strontium hydride [Fm-3m], substitutional Y impurity at the Sr site (Y_Sr), site fraction 1/16 by GGA-PBE → theoretical widest gap near the Fermi level 0.619 eV, theoretical gap between filled and empty levels 0.000 eV
spinel zinc gallate [Fd-3m], neutral Zn-site vacancy (V_Zn), cell size N_atoms = 28 by r²SCAN → theoretical widest gap near the Fermi level 2.468 eV, theoretical gap between filled and empty levels 0.207 eV
rutile titanium dioxide, substitutional Zr impurity at the Ti site (Zr_Ti), site fraction 1/8 by HSE03 → theoretical widest gap near the Fermi level 3.208 eV, theoretical gap between filled and empty levels 3.208 eV; vs experimental value: undoped TiO2 (rutile, P42/mnm): band gap = 3.1 eV (nominal reported gap)
Mg7SeTe6 [R-3m], neutral Te-site vacancy (V_Te) (site 2 of 3), cell size N_atoms = 42 by PBEsol0 (remark: doubtful) → theoretical widest gap near the Fermi level 1.014 eV
silicon carbide [Amm2], +3% biaxial strain in the (001) plane, indexed on the ordered cell by PW91 → theoretical widest gap near the Fermi level 0.338 eV, theoretical gap between filled and empty levels 0.338 eV; vs experimental value: unstrained SiC (6H): band gap = 3.0 eV (approximate value)
CdZn3Se2Te2 [Pm], substitutional Cl impurity at the Se site (Cl_Se) (next to 1 Cd and 3 Zn), site fraction 1/8 by DFT-LDA → theoretical widest gap near the Fermi level 0.370 eV, theoretical gap between filled and empty levels 0.000 eV
ScGa2AlO6 [R3], neutral Ga-site vacancy (V_Ga) (site 1 of 2), cell size N_atoms = 40 by GGA-PBE → theoretical widest gap near the Fermi level 3.546 eV, theoretical gap between filled and empty levels 0.270 eV
InGa2Al3N6 [Cm], neutral Al vacancy (site 3 of 3), 36-atom cell by DFT-LDA → theoretical widest gap near the Fermi level 1.431 eV, theoretical gap between filled and empty levels 0.072 eV
GaSBr [Pmmn] by HSE06@PBE → theoretical widest gap near the Fermi level 2.154 eV, theoretical gap between filled and empty levels 2.154 eV
barium titanate [Pm], neutral O-site vacancy (V_O) (next to 2 Ti), -1% biaxial strain in the (001) plane, 30-atom supercell by GGA-PBEsol (remark: doubtful: the moment doesn't fit the electron count, so bands are partly filled on this k-mesh) → theoretical widest gap near the Fermi level 1.976 eV, theoretical gap between filled and empty levels 0.000 eV; vs experimental value: undoped BaTiO3 (P4mm): band gap = 3.25 eV
KLiTe [P4/nmm], substitutional Pb impurity at the Li site (Pb_Li), +1.5% biaxial strain in the (001) plane, 1/8 doping by HSE (remark: doubtful: a missing or small moment may come from starting with too little spin, or none) → theoretical widest gap near the Fermi level 1.812 eV, theoretical gap between filled and empty levels 0.000 eV, net spin moment of the cell 0.000 μB, largest spin moment on one atom 0.000 μB
Na2ZnHfO4 [C2/m] by B3LYP → theoretical widest gap near the Fermi level 5.038 eV, theoretical gap between filled and empty levels 5.038 eV
GaBP2 [P3m1], neutral P antisite on the Ga site (P_Ga), cell size N_atoms = 36 by HSE06@PBE (remark: doubtful) → theoretical widest gap near the Fermi level 0.540 eV
CdZnSeTe [Pmm2] by rSCAN → theoretical widest gap near the Fermi level 1.074 eV, theoretical gap between filled and empty levels 1.074 eV
9R-zinc sulfide by GGA-PBE → theoretical widest gap near the Fermi level 2.063 eV, theoretical gap between filled and empty levels 2.063 eV; vs experimental value: ZnS (phase not stated): band gap = 3.6 eV (bulk)
Ba3Sr2Ta2Nb2O15 [P3m1] by r²SCAN → theoretical widest gap near the Fermi level 3.580 eV, theoretical gap between filled and empty levels 3.580 eV
hafnium titanate [P2_12_12], substitutional Ga impurity at the Ti site (Ga_Ti), site fraction 1/4 by HSE → theoretical widest gap near the Fermi level 3.711 eV, theoretical gap between filled and empty levels 0.000 eV, net spin moment of the cell 1 μB, largest spin moment on one atom 0.282 μB; vs experimental value: HfTiO4 (orthorhombic, Pbcn): optical gap = 3.42 eV (film, annealed, indirect allowed transition, XPS Hf:Ti 0.38:0.62, optical absorption)
OsRuAs4 [P2/m], neutral As-site vacancy (V_As) (next to 1 As, 2 Os and 1 Ru), cell size N_atoms = 24 by B3LYP → theoretical widest gap near the Fermi level 0.566 eV, theoretical gap between filled and empty levels 0.000 eV
hexagonal lanthanum chloride, neutral Cl-site vacancy (V_Cl), cell size N_atoms = 24 by HSE06@PBE → theoretical widest gap near the Fermi level 4.800 eV, theoretical gap between filled and empty levels 1.824 eV, net spin moment of the cell 1 μB, largest spin moment on one atom 0.098 μB; vs experimental value: undoped LaCl3 (P63/m): optical gap = 6.53 eV (10 K, luminescence excitation spectrum)
Mg3S2Te [P3m1] by r²SCAN+rVV10 → theoretical widest gap near the Fermi level 1.878 eV, theoretical gap between filled and empty levels 1.878 eV
LiCH3S3 [Pna21] by PBE+D3(BJ) → theoretical widest gap near the Fermi level 2.409 eV, theoretical gap between filled and empty levels 2.409 eV
spinel zinc thioaluminate, neutral Zn-site vacancy (V_Zn), cell size N_atoms = 28 by r²SCAN (remark: doubtful: the moment doesn't fit the electron count, so bands are partly filled on this k-mesh) → theoretical widest gap near the Fermi level 2.580 eV, theoretical gap between filled and empty levels 0.000 eV; vs experimental value: undoped ZnAl2S4 (spinel, Fd-3m): band gap = 3.42 eV
CaPbMo2O8 [I-4], substitutional Cl impurity at the O site (Cl_O) (site 1 of 2), dopant: Cl, 12.5% by PBE+U (remark: doubtful) → theoretical widest gap near the Fermi level 1.504 eV
lead metagermanate [R-3c], neutral Pb antisite on the Ge site (Pb_Ge), cell size N_atoms = 40 by HSE → theoretical widest gap near the Fermi level 1.241 eV, theoretical gap between filled and empty levels 1.241 eV; vs experimental value: PbGeO3 (phase not stated): optical gap = 3.94 eV (powder, nanostructure, flower-like microstructures of nanorods 100-300 nm wide, optical absorption edge)